Simulation summary

Within DFT (PBEsol), PbCO3 (Pmmn) (on the lattice of BaCO3) is found to have a calculated E_gap of 3.29 eV. When unstrained PbCO3 (Pnma) is measured, the band gap is 4.4 eV.
Zr2FeSi3 (P63/mmc) was studied in r2SCAN meta-GGA, where its calculated E_gap equals 0.00 eV.
Within DFT (PBEsol), W8Pt (I4/mmm) is found to have a calculated E_gap of 0.00 eV.
1T-TiTe2 (+1% uniaxial strain along [11-20]) was studied in HSE06+D3(BJ), where its calculated E_gap equals 0.00 eV. Experimentally, unstrained TiTe2 (P-3m1) has a band gap of 0 eV (metallic, no gap).
In2HfZrF10 (Cm) (on the lattice of In2ZrTiF10) was studied in HSE06 hybrid DFT, where its calculated E_gap equals 4.17 eV.
NaBaPbNbO6 (F-43m) was studied in r2SCAN meta-GGA, where its calculated E_gap equals 1.97 eV.
NpSb (P4/mmm) was studied in PBEsol+SOC, where its calculated E_gap equals 0.00 eV.
CsRbIn2Br4 (C2) (C2 order with 67% unlike pairs) was studied in HSEsol, where its calculated E_gap equals 2.77 eV.
Within HSE06 hybrid DFT, Zn2SnGeAsSb3 (P1) (at 1.5 GPa) (remark: doubtful) is found to have a calculated E_gap of 0.53 eV.
SiSe2 (P21/c) (-3% uniaxial strain along [010], other dimensions held) was studied in r2SCAN meta-GGA, where its calculated E_gap equals 2.43 eV. When unstrained SiSe2 (phase not stated) is measured, the band gap is 2.4 eV.
TiIr2Al5 (I4/mmm) was studied in HSE06 hybrid DFT, where its calculated E_gap equals 0.00 eV.
Within DD-RSH-CAM, VPO5 (P4/nmm) is found to have a calculated E_gap of 4.75 eV.
SnHg3S4 (P-43m) (+1% biaxial strain in the (001) plane) was studied in HSE06 hybrid DFT, where its calculated E_gap equals 0.99 eV.
Within r2SCANh, LuScTa2O8 (P2) is found to have a calculated E_gap of 5.53 eV.
Within DD-RSH-CAM, Na2GeMoN4 (I-4) is found to have a calculated E_gap of 3.65 eV.
Within OFR2, SnGeSi4C4 (Cm) is found to have a calculated E_gap of 0.00 eV.
Rb4Te3Se (Pm) (+1.5% biaxial strain in the (001) plane) was studied in HSE06 hybrid DFT, where its calculated E_gap equals 1.73 eV.
Within HSE06 hybrid DFT, VNi3Se4 (P-42m) is found to have a calculated E_gap of 0.00 eV.
Within PBEsol+DMFT, W2CoNi4Cu (P4/mmm) is found to have a calculated E_gap of 0.00 eV.
Within r2SCAN50, Cu2CdSiSe2Te2 (Fmm2) (-1.5% biaxial strain in the (100) plane) is found to have a calculated E_gap of 3.53 eV.
ScCo2Sn (Pm-3m) was studied in PBEsol+DMFT, where its calculated E_gap equals 0.00 eV.
Within vdW-DF-cx, TiFe4Ir (F-43m) is found to have a calculated E_gap of 0.00 eV.
Within DFT (PBEsol), Pd2Fe2Co3 (R3m) is found to have a calculated E_gap of 0.00 eV.
Within HSE12s, Ru7Ga3 (C2/m) is found to have a calculated E_gap of 0.00 eV.
Within PBEsol+D3(BJ), wurtzite ZnO (P63mc) (-1.2% biaxial strain in the (10-10) plane) is found to have a calculated E_gap of 0.67 eV. Experiment gives unstrained ZnO (P63mc) a band gap of 3.34 eV.
Within HISS+SOC, Ti2PtSiGe (Pmc21) is found to have a calculated E_gap of 0.00 eV.
Within DFT (PBEsol), BaAgCl6 (C2/m) is found to have a calculated E_gap of 0.00 eV.
Within HSE06 hybrid DFT, Sc4CGa2 (I4/mmm) is found to have a calculated E_gap of 0.00 eV.
Within HSE06+D3, SiH3Cl (Cmc21) (at 1 GPa) is found to have a calculated E_gap of 6.79 eV.
MnFe2Co4Pt2 (P3m1) (-1% biaxial strain in the (0001) plane) was studied in HISS, where its calculated E_gap equals 0.00 eV.
Within HSE06 hybrid DFT, Ti2Rh4Ni2B (I4/mmm) (+1% uniaxial strain along [110]) is found to have a calculated E_gap of 0.00 eV.
Within PBE0, Au2CdSiSe4 (I-42m) (on the lattice of Ag2CdSiSe4) is found to have a calculated E_gap of 1.03 eV.